CrNbCN (R3m) | revTPSS | electronic DOS in a window of about ±0.2 eV centered on the Fermi energy 0.263 states/eV per atom | mean carrier speed at the Fermi energy 4.616 10⁵ m/s | spin polarization near EF -37.03 % | maximum spin magnetic moment on a single atom 2.098 μB
β-MoB2 (R-3m) | PBEsol | electronic DOS in a window of about ±0.2 eV centered on the Fermi energy 0.306 states/eV per atom | direction-averaged Drude plasma frequency 6.278 eV | ωp (basal plane) 5.575 eV | intraband plasma energy for polarisation parallel to the c axis 7.490 eV | mean ρ0 × λ over crystal directions 8.555 10⁻¹⁶ Ω m² | (ρλ)_ab 10.02 10⁻¹⁶ Ω m²
CoNi2Ru (Cmmm) | PBEsol | electronic DOS in a window of about ±0.2 eV centered on the Fermi energy 1.429 states/eV per atom | mean carrier speed at the Fermi energy 2.593 10⁵ m/s | spin polarization near EF -35.92 % | maximum spin magnetic moment on a single atom 1.833 μB
PbHgO2 (Pmma) | r²SCAN+rVV10 | electronic DOS in a window of about ±0.2 eV centered on the Fermi energy 0.186 states/eV per atom
Sn3CGe2 (I-4m2), +2.25% biaxial strain in the (001) plane | r²SCAN+rVV10 | electronic DOS in a window of about ±0.2 eV centered on the Fermi energy 0.141 states/eV per atom
CrTiMoN3 (P3m1), on the lattice of CrTiZrN3 | r²SCAN | electronic DOS in a window of about ±0.2 eV centered on the Fermi energy 0.416 states/eV per atom | spin polarization near EF -9.54 % | maximum spin magnetic moment on a single atom 2.844 μB
ZrCrCSi (R3m), at 6 GPa | PW91 (remark: doubtful) | electronic DOS in a window of about ±0.2 eV centered on the Fermi energy 0.492 states/eV per atom
ScY (P-6m2) | LDA | electronic DOS in a window of about ±0.2 eV centered on the Fermi energy 1.903 states/eV per atom | mean carrier speed at the Fermi energy 2.585 10⁵ m/s
VHfCN (P4/mmm), on the lattice of TiHfCN | r²SCAN | electronic DOS in a window of about ±0.2 eV centered on the Fermi energy 0.422 states/eV per atom | mean carrier speed at the Fermi energy 4.031 10⁵ m/s | spin polarization near EF 65.18 %
CrVSe2Te2 (P-6m2), +3% biaxial strain in the (0001) plane | PBE | electronic DOS in a window of about ±0.2 eV centered on the Fermi energy 0.523 states/eV per atom | spin polarization near EF 50.41 % | maximum spin magnetic moment on a single atom 2.607 μB
antiperovskite Fe3NiN | r²SCAN | electronic DOS in a window of about ±0.2 eV centered on the Fermi energy 0.717 states/eV per atom | spin polarization near EF -71.79 % | maximum spin magnetic moment on a single atom 2.745 μB
Au2In3Sb (R3m) | PBE+D3(BJ) | electronic DOS in a window of about ±0.2 eV centered on the Fermi energy 0.373 states/eV per atom
Mn2FeCuSb2 (R3m) | SCAN | electronic DOS in a window of about ±0.2 eV centered on the Fermi energy 0.574 states/eV per atom | spin polarization near EF -16.93 % | maximum spin magnetic moment on a single atom 4.004 μB
TiVN2 (Pmm2), +2% biaxial strain in the (010) plane, other dimensions held | LDA (VWN) | electronic DOS in a window of about ±0.2 eV centered on the Fermi energy 0.832 states/eV per atom | mean carrier speed at the Fermi energy 2.014 10⁵ m/s
1T-TiSe2 (P-3m1), at 1 GPa | PBE+D3(BJ) | electronic DOS in a window of about ±0.2 eV centered on the Fermi energy 0.315 states/eV per atom | mean carrier speed at the Fermi energy 4.354 10⁵ m/s | direction-averaged Drude plasma frequency 2.974 eV | ωp (basal plane) 3.261 eV | intraband plasma energy for polarisation parallel to the c axis 2.294 eV | mean ρ0 × λ over crystal directions 28.21 10⁻¹⁶ Ω m²; vs experimental value: TiSe2 (P-3m1) at ambient pressure: plasma energy 0.992 eV (single crystal, in the basal plane, 300 K, Drude-Lorentz fit to infrared reflectance)
LaFe2Ge2 (I4/mmm) | AM05 | electronic DOS in a window of about ±0.2 eV centered on the Fermi energy 0.772 states/eV per atom
WC (P63mc), on the lattice of WN | rev-vdW-DF2 (remark: doubtful) | electronic DOS in a window of about ±0.2 eV centered on the Fermi energy 0.220 states/eV per atom
ThCu2Sn2 (P4/nmm) | r²SCAN+SOC | electronic DOS in a window of about ±0.2 eV centered on the Fermi energy 0.250 states/eV per atom
SnSi7 (P3m1), -2% biaxial strain in the (0001) plane | optB88-vdW | electronic DOS in a window of about ±0.2 eV centered on the Fermi energy 0.111 states/eV per atom
Ta6O (C2/m) | PBEsol | electronic DOS in a window of about ±0.2 eV centered on the Fermi energy 0.523 states/eV per atom
PdTe2 (P-3m1), at 6 GPa | PBEsol | electronic DOS in a window of about ±0.2 eV centered on the Fermi energy 0.463 states/eV per atom
Nb3V3SnGe (Pmm2), -2.4% uniaxial strain along [010] | TPSS | electronic DOS in a window of about ±0.2 eV centered on the Fermi energy 1.291 states/eV per atom
Nb2SSe2Te (P3m1) | PBE+D3(BJ) | electronic DOS in a window of about ±0.2 eV centered on the Fermi energy 1.015 states/eV per atom
BaSrRu2O6 (Amm2), +1% uniaxial strain along [001], other dimensions held | vdW-DF-cx | electronic DOS in a window of about ±0.2 eV centered on the Fermi energy 0.676 states/eV per atom | E(ε) − E(0) 0.900 meV/atom | axial stress under uniaxial loading (tensile positive) 2.148 GPa
Sn2P (I41/amd), +0.75% biaxial strain in the (001) plane | PBE | electronic DOS in a window of about ±0.2 eV centered on the Fermi energy 0.402 states/eV per atom | E(ε) − E(0) 0.953 meV/atom | mean in-plane stress σ∥ (positive = tensile) 0.834 GPa
HfZrW2Mo2 (Imm2), +2.25% biaxial strain in the (001) plane | SCAN | electronic DOS in a window of about ±0.2 eV centered on the Fermi energy 0.478 states/eV per atom
CuNi (P-6m2) | r²SCAN (remark: doubtful) | electronic DOS in a window of about ±0.2 eV centered on the Fermi energy 0.780 states/eV per atom
Ni4Sn3Si (Pm), -1.5% biaxial strain in the (010) plane | rSCAN | electronic DOS in a window of about ±0.2 eV centered on the Fermi energy 0.295 states/eV per atom
PbZnSeTe (R3m), on the lattice of CaZnSeTe | PBE | electronic DOS in a window of about ±0.2 eV centered on the Fermi energy 0.090 states/eV per atom
AuCuSn2 (P-3m1), -1.5% uniaxial strain along [1-100] | optB88-vdW | electronic DOS in a window of about ±0.2 eV centered on the Fermi energy 0.321 states/eV per atom
SrScIr4 (F-43m), +4.5% biaxial strain in the (001) plane | PBE | electronic DOS in a window of about ±0.2 eV centered on the Fermi energy 0.778 states/eV per atom
RuSi2 (Fm-3m), on the lattice of CoSi2 | PBEsol | electronic DOS in a window of about ±0.2 eV centered on the Fermi energy 0.590 states/eV per atom | mean carrier speed at the Fermi energy 6.494 10⁵ m/s | elastic constant C11 342.8 GPa | elastic constant C12 376.8 GPa | elastic constant C44 -41.09 GPa